[r²SCAN] hexagonal close-packed Zr (202̄3): work function = 3.6 eV; vs expt.: Zr (P63/mmc): work function = 4.05 eV (photoelectric measurement)
[r²SCAN] W₂Si (#140): rise of the highest Raman-active line for 1% of linear compression = 20.7 cm⁻¹
[Meep, on r²SCAN] La8Ru3Ir2 (C2/m): wire-grid extinction ratio at 365 nm = 30.7 dB, wire-grid transmittance at 365 nm = 66 %
[r²SCAN0] Ag2TeF6 (P42/mnm): net magnetic moment = 0.0 μB/atom
[HSE] ottemannite Sn₂S₃: theoretical least direct gap = 1.31 eV, theoretical band gap with spin-orbit coupling = 1.24 eV; vs expt.: band gap = 1.14 eV (powder, optical measurement)
[a thermal average over PBEsol's bands (fitted to HSE06's)] BaCdS₂ (#62): electrons' conductivity mass on HSE06's bands = 0.334 mₑ
[r²SCAN] Sc₂Hf₂N₃ (#12): share of the positive part of the expansion at 300 K that modes with a negative Grüneisen parameter cancel, by r2SCAN = 0.00 %, mean linear thermal expansion at 300 K in the full quasi-harmonic approximation by r2SCAN = 6.5 10⁻⁶/K
[r²SCAN+rVV10] AgBi₃ (101̄1) (#166): surface energy = 0.5 J/m2
[r²SCAN] Sc₈HfN₆ (21̄1̄6) (#148): surface energy = 1.4 J/m2
[GGA-PBEsol] rock-salt YN (Fm-3m), temperature: 300: share of the heat-carrying phonons' scattering that is by four-phonon collisions at 300 K by the Boltzmann equation in PBEsol = 7.2 %, free path beyond which half of the heat is carried at 300 K by the Boltzmann equation in PBEsol = 33.4 nm
[r²SCAN] Zr₄SiC₃ (#194): width of the hyperbolic range of photon energy = 0.00 eV, chroma C* = 3, lightness L* = 75, redness a* = 1, yellowness b* = 3, least plasma energy over polarisations = 4.00 eV
[r²SCAN] Ti₆VIr₅ (#65): volume = 15 Å³/atom
[r²SCAN] Ta₃AlC (#63): volume = 15 Å³/atom
[r²SCAN] Ti₄CuO₂ (#63): volume = 12 Å³/atom
[r²SCAN] Li₂SrGeO₄ (#121): net magnetic moment = 0.0 μB/atom
[ensemble Monte Carlo (on r²SCAN's valleys corrected by HSE06)] MgHg₂Te₃ (#9): mean velocity of electrons over their first 50 nm at 100 kV/cm = 4.47 10⁷ cm/s, drift velocity of electrons at 100 kV/cm = 0.46 10⁷ cm/s
[r²SCAN] W₃MnB₄ (#25): net magnetic moment = 0.3 μB/atom
[Boltzmann equation in the hybrid HSE06] La3MoO6 (R-3) (remark: without scattering by spins): ratio of the lattice thermal conductivity in HSE06 at 300 K in the best direction to that in the worst = 1.48, lattice thermal conductivity in HSE06 at 300 K in the worst direction = 4.94 W/(m K), mean lattice thermal conductivity at 300 K by the Boltzmann equation in HSE06 = 6.52 W/(m K)
[r²SCAN] TaIr (#51): formation energy = -0.6 eV/atom
[r²SCAN with independent particles and HSE06's gap, where absorption reaches 1 per μm] Cu2HgGeSeS3 (Cm): photon energy at which absorption reaches 1 per μm = 0.99 eV
[G0W0@r²SCAN] Ca5Bi2Sb2 (Cmce): lifetime of electrons at 2 eV by G0W0 = 9.1 fs, inelastic mean free path of electrons at 2 eV by G0W0 = 1.65 nm, inelastic mean free path of electrons at 5 eV by G0W0 = 0.4 nm, lifetime of holes at 2 eV by G0W0 = 3.8 fs, inelastic mean free path of holes at 2 eV by G0W0 = 0.9 nm
[r²SCAN] wurtzite InP: volume = 26 Å³/atom; vs expt.: InP (F-43m): volume = 25.03 Å³/atom (diffraction)
[a learned potential] Ti₄CN₃ (#166), pair: C N: cost of the cheapest exchange of two atoms by a learned potential, in cells that it relaxed and DFT didn't = -0.20 eV, height of the lowest other order in the smallest cells, or in any if it lies clearly below the crystal, by a learned potential, in cells that it relaxed and DFT didn't = -13 meV per atom
[r²SCAN] Sc₂RuZn₃ (#166): theoretical band gap = 0.0 eV